Crystal & Symmetry & Functional & Result & observed \\
\hline
Ag₃Au₄(017) surface & #71 & DFT-r2SCAN & vacuum work function 4.83 eV & - \\
Sc₆Ni₁₆Si₇ G-phase & - & DFT-r2SCAN & incompressibility 176 GPa & - \\
La₂SbTe₃ & #129 & r2SCAN+rVV10 & net magnetization 0.00 Bohr magnetons per atom & - \\
langasite-type La₃Ga₅SnO₁₄ & - & DFT-PBEsol & volume per atom 13.2 Å³/atom & volume = 13.19 Å³/atom (diffraction) \\
Rb₃NbSe₄ & #62 & DFT-HSE06 & computed energy band gap 2.79 eV & - \\
Bi₅CuS₈ & #5 & DFT-HSE06 & computed Eg^dir 0.83 eV; computed E_gap with SO coupling 0.32 eV & - \\
LaY₁₅Au₁₆ & #225 & DFT-r2SCAN & net magnetization 0.00 Bohr magnetons per atom & - \\
SrGa2As2 & P2/m & a fit to the RPA's screening (on r2SCAN's bands) & inverse screening length 1.20 Å⁻¹ & - \\